TaNbV3 (space group Cm) was studied in DFT-PBEsol, where its cell volume per atom equals 15 Å3/atom.

Within DFT-PBEsol, Zr3MoC2N2 (space group P-6m2, hexagonal) is found to have a mean density of states in a window of roughly ±0.2 eV centred on EF of 0.241 states/eV per atom, an arithmetic mean of the Voigt and Reuss shear moduli of 150.6 GPa, a polycrystalline Young's modulus (Hill) of 382.8 GPa, a C11 of 500.1 GPa, a C12 of 162.6 GPa and a C13 of 158.9 GPa.

Within hybrid DFT (HSE06), NaLa2FeO6 (space group R-3, rhombohedral) is found to have a ρ of 6.125 g/cm3, an average nearest-neighbor distance of 1.987 Å, a lattice parameter a of 5.684 Å, a c of 13.15 Å and a ⟨d⟩ from the Na site to its 6 NNs of 2.220 Å.

Within MACE-MPA-0+D3(BJ) (machine-learned potential), Sb4Se4TeS (space group P2/m) (-1.5% biaxial strain in the (001) plane, other dimensions held) is found to have a softest optical mode frequency at q = 0 (negative if unstable) of 48.06 cm⁻¹.

CoB (space group Pnma, orthorhombic) (+1.5% shear strain between [001] and [010]) was studied in HISS (remark: without LO-TO splitting), where its highest Γ-point phonon frequency equals 745 cm⁻¹.

B2Al4P3As3 (space group P3m1, trigonal) was studied in DFT-PBEsol, where its softest optical mode frequency at q = 0 (negative if unstable) equals 43.95 cm⁻¹.

TaHfSe4 (space group P2/m, monoclinic) was studied in r2SCAN+D3(BJ), where its lattice parameter a equals 6.223 Å, its lattice parameter b equals 3.602 Å, its c equals 6.268 Å, its ρ equals 7.983 g/cm3, its average nearest-neighbor distance equals 2.609 Å and its average nearest-neighbor distance around Hf (CN = 6) equals 2.651 Å.

Within DFT (r2SCAN), V4N3 (space group I4/mmm, tetragonal) (on the lattice of Nb4N3) is found to have an average nearest-neighbor distance of 2.063 Å and a mean first-shell distance ⟨R⟩ for the V site of 2.164 Å.

Si5GeP8 (space group Cc) was studied in PET-MAD-S 1.6 (machine-learned potential), where its aggregate shear-wave velocity VS equals 3.704 km/s and its Debye temperature derived from elastic moduli equals 444.9 K.

Within r2SCAN+D3(BJ), Cu4ZrS4 (space group I-42m) (-0.8% biaxial strain in the (110) plane) is found to have a cell volume per atom of 18 Å3/atom.

Ir2AgAuSn8 (space group I4/mmm, tetragonal) (+6.75% shear strain between [001] and [100]) was studied in DFT-PBEsol (remark: without LO-TO splitting), where its highest Γ-point phonon frequency equals 169 cm⁻¹.

Within r2SCAN+rVV10, Cu2HgPbS4 (space group I-42m, tetragonal) (+2% biaxial strain in the (001) plane) is found to have a theoretical E_gap of 0.0 eV.

Within MS0, Sb6WO12 (space group R-3, rhombohedral) is found to have a cell volume per atom of 17 Å3/atom.

SrCdO2 (space group R-3m, rhombohedral) was studied in DFT (r2SCAN), where its effective mass of electrons equals 0.29 m_e.

Within mBEEF, CaNa2S2 (space group P-3m1, trigonal) is found to have an effective mass of electrons of 0.34 m_e.

Within DFT (r2SCAN), MgMoO4 (space group I41/a, tetragonal) is found to have a cell volume per atom of 11 Å3/atom. Experimentally, MgMoO4 (C2/m) has a volume of 13.23 Å³/atom (293 K, diffraction).

Within optB88-vdW, Ni5Al3 (space group Cmmm, orthorhombic) (+2% biaxial strain in the (010) plane) is found to have a cell volume per atom of 12 Å3/atom.

Within SG4, SnHf2SiO8 (space group Cmmm, orthorhombic) is found to have an effective mass of electrons of 0.39 m_e.

SrNa6F8 (space group R-3, rhombohedral) (on the lattice of SrAg6F8) was studied in DFT (r2SCAN), where its total (electronic + ionic) dielectric constant equals 8.

Within PET-OMat-S (machine-learned potential), Ti3CoRh2 (space group P4/mmm, tetragonal) is found to have a bulk modulus K of 174 GPa.

Within DFT (r2SCAN), chalcopyrite AgGaTe2 (-2.25% uniaxial strain along [110]) is found to have an E(ε) − E(0) of 2.480 meV atom⁻¹ and a σ (uniaxial, tension positive) of -1.151 GPa.

YRhPtPd (space group Pmmm, orthorhombic) was studied in MACE-MPA-0 (machine-learned potential), where its cell volume per atom equals 18 Å3/atom.

SrMgHfPt2 (space group I-4m2) was studied in DFT (r2SCAN), where its room-temperature resistivity equals 31 μΩ·cm.

SrSnF6 (space group Fm-3m, cubic) was studied in hybrid DFT (HSE06) (remark: without LO-TO splitting), where its highest Γ-point phonon frequency equals 617 cm⁻¹.